{"compound": "rhombohedral TiBaO3", "space_group": "R3m, no. 160", "method": "PBEsol", "remark": "without LO-TO splitting", "highest zone-center phonon [cm-1]": 519, "observed": "highest zone-centre phonon = 522 cm⁻¹ (single crystal, Raman scattering)"}
{"compound": "Al8As7Sb", "space_group": "Pmm2", "method": "GFN1-xTB (tight binding)", "remark": "without LO-TO splitting", "highest zone-center phonon [cm-1]": 379}